DFT results

Within r2SCAN+rVV10, K4GeSe4 (Pnma) (remark: without LO-TO splitting) is found to have a highest zone-center phonon frequency of 279 cm⁻¹.
Within r2SCAN+rVV10, LuMoO₄ (P1̄, No. 2) (remark: without LO-TO splitting) is found to have a highest zone-center phonon frequency of 835 cm⁻¹.
Sc2MoO6 (P42/mnm) was studied in PBE0 (remark: without LO-TO splitting), where its highest zone-center phonon frequency equals 858 cm⁻¹.
Within r2SCAN+U, Mg₃FeO₄ (C2/m, No. 12) (remark: without LO-TO splitting) is found to have a highest zone-center phonon frequency of 670 cm⁻¹.
Within r2SCAN+rVV10, orthorhombic perovskite calcium titanium trioxide (remark: without LO-TO splitting) is found to have a highest zone-center phonon frequency of 820 cm⁻¹.
Within PBE0, thortveitite-type cadmium diarsenate (remark: without LO-TO splitting) is found to have a highest zone-center phonon frequency of 967 cm⁻¹.
SrDy2O4 (Pnma) was studied in r2SCAN0 (remark: without LO-TO splitting), where its highest zone-center phonon frequency equals 638 cm⁻¹.
Within hybrid DFT (HSE06), Cs2TiO3 (Cmcm) (remark: without LO-TO splitting) is found to have a highest zone-center phonon frequency of 796 cm⁻¹.
Within HSEsol, cadmium(II) telluride (CdTe) (remark: without LO-TO splitting) is found to have a highest zone-center phonon frequency of 144 cm⁻¹. In the lab, it shows a highest zone-centre phonon of 141 cm⁻¹ (Raman scattering).
caesium tellurite (Cs₂TeO₃) (P321, No. 150) was studied in hybrid DFT (HSE06) (remark: without LO-TO splitting), where its highest zone-center phonon frequency equals 784 cm⁻¹.
TiTaSbO6 (P-1) was studied in r2SCANh (remark: without LO-TO splitting), where its highest zone-center phonon frequency equals 907 cm⁻¹.
Within r2SCAN+U, Ba2GdCu3O6 (P4/mmm) (remark: without LO-TO splitting) is found to have a highest zone-center phonon frequency of 631 cm⁻¹.